DFT results

| crystal | space group | system | functional | remark | result | experiment |
|---|---|---|---|---|---|---|
| (210)-oriented Ni$_{2}$InO$_{4}$ surface | Fd$\bar{3}$m | - | r2SCAN | - | surface energy 1.4 J/m² | - |
| Ti$_{4}$V$_{3}$SbO$_{18}$ | P1 | - | a learned potential, on a structure that the potential relaxed and DFT didn't | - | volume by a learned potential, on a structure that it relaxed and DFT didn't 10.43 Å³ per atom; formation energy by a learned potential, on a structure that it relaxed and DFT didn't -2.627 eV per atom; energy above rivals by a learned potential, on a structure that it relaxed and DFT didn't 24 meV per atom | - |
| InAlO$_{3}$ | P6$_{3}$/mmc | - | r2SCAN | - | shear modulus 99 GPa; Young's modulus 256 GPa | - |
| (111)-oriented FeZn$_{7}$ surface | Fm$\bar{3}$m | - | r2SCAN | - | surface energy 0.8 J/m² | - |
| Mg3BN3 | P4/mmm | - | r2SCAN | - | volume 11 Å³ per atom | Mg3BN3 (P63/mmc): volume = 12.46 Å³/atom (diffraction) |
| BiAsO$_{3}$ | P2$_{1}$ | - | r2SCAN+D4 | without LO-TO splitting | highest zone-center phonon frequency 727 cm⁻¹ | - |
| TiTaSbO$_{6}$ | C2 | - | r2SCAN | - | volume 12 Å³ per atom | - |
| Li$_{2}$HgSiSe$_{4}$ | Pmn2$_{1}$ | - | r2SCAN+rVV10 | - | net magnetic moment 0.0 μB per atom | - |
| Li2In3Ge3 | Imm2 | - | r2SCAN | - | spin polarisation of the current, negative for the minority spin 0.00 %; lowest plasma frequency of any direction 3.90 eV; highest plasma frequency of any direction 4.08 eV; resistivity times mean free path 23.6 10⁻¹⁶ Ω m²; resistivity times mean free path, along the best axis 22.3 10⁻¹⁶ Ω m²; resistivity times mean free path, along the worst axis 25.7 10⁻¹⁶ Ω m² | - |
| AgTe2 | Pa-3 | spin-orbit: if heavy | Eliashberg theory (on r2SCAN's linear response, with PBEsol's spin-orbit correction) | - | superconducting temperature by isotropic Eliashberg theory 3.0 K; superconducting temperature by anisotropic Eliashberg theory in r2SCAN, with any correction for spin-orbit coupling 3.1 K; electron-phonon coupling λ 0.81; logarithmic mean energy of the phonons that couple in r2SCAN, with any correction for spin-orbit coupling 6.9 meV; Sommerfeld coefficient γ in r2SCAN, with any correction for spin-orbit coupling 7.79 mJ/(mol K²); London penetration depth without defects in r2SCAN, with any correction for spin-orbit coupling 84 nm | - |
| LuMgHf$_{2}$N$_{4}$ | I$\bar{4}$m2 | - | r2SCAN, for the best-conducting or the mean polarisation | - | energy of the lowest plasmon for the best-conducting or the mean polarisation 1.95 eV | - |
| La$_{2}$SnS$_{5}$ | Pbam | temperature: 300 | r2SCAN | - | lattice thermal conductivity along c at 300 K by the Boltzmann equation in r2SCAN 3.43 W/(m K) | - |
| Dy$_{2}$Ni$_{3}$P$_{3}$O | P4/nmm | - | r2SCAN | - | density 7.93 g/cm³; energy above competing phases 16 meV/atom; states at Fermi level 0.45 per eV per atom | - |
| HgGa4P4Se | R3m | (11-20) surface | r2SCAN | - | surface energy 0.7 J/m² | - |
| B2 PdIn | - | - | r2SCAN | - | net magnetic moment 0.0 μB per atom | - |
| aluminum antimonide (AlSb) | F$\bar{4}$3m | temperature: 300, grain: 20 | Boltzmann equation in PET-MAD, on a structure that the potential relaxed and DFT didn't | - | mean lattice thermal conductivity at 300 K by the Boltzmann equation in a learned potential 45.66 W/(m K); lattice thermal conductivity in its best direction at 300 K by the Boltzmann equation in a learned potential 45.66 W/(m K); lattice thermal conductivity in its worst direction at 300 K by the Boltzmann equation in a learned potential 45.66 W/(m K); ratio of the best direction's lattice thermal conductivity to the worst's at 300 K by the Boltzmann equation in a learned potential 1.00; mean lattice thermal conductivity with one isotope of each element at 300 K by the Boltzmann equation in a learned potential 46.93 W/(m K); mean width of the phonons, as a share of their frequency, at 300 K by the Boltzmann equation in a learned potential 0.24 % | thermal conductivity = 60 W/(m K) (sphalerite, 300 K) |
| B-type dysprosium oxide | - | - | the Bethe-Salpeter equation (on r2SCAN's bands, from G0W0's gap) | 4f levels left out | computed photon energy of the first bright exciton (counted from G0W0's gap) 5.98 eV | - |
| SrCa3Bi2O2 | Fmm2 | - | rev-vdW-DF2 | - | formation energy -1.9 eV per atom | - |
| BaLaOF$_{3}$ | P4/nmm | - | r2SCAN, Reuss's bound at 300 K | - | Reuss bulk modulus at 300 K by r2SCAN 80.7 GPa | - |
| (111)-oriented Fe$_{5}$AlSi$_{4}$ surface | P4/mmm | ISPIN = 1 | r2SCAN | - | surface energy 2.5 J/m² | - |
| La$_{3}$Al | Pm$\bar{3}$m | - | PBEsol with the coupling to phonons | - | Sommerfeld coefficient γ 33.50 mJ/(mol K²) | - |
| YAP (yttrium orthoaluminate) | - | (121) slab | r2SCAN | - | surface energy 1.7 J/m² | - |
| CsAlSeS | P2$_{1}$/c | - | r2SCAN | - | computed least direct gap 3.73 eV | - |
| Sr2SnO4 | P-62m | - | HSE06 | - | computed least direct gap 4.05 eV | Sr2SnO4 (Cmce): optical gap = 4.6 eV (roughly, at an unstated temperature, by optical absorption) |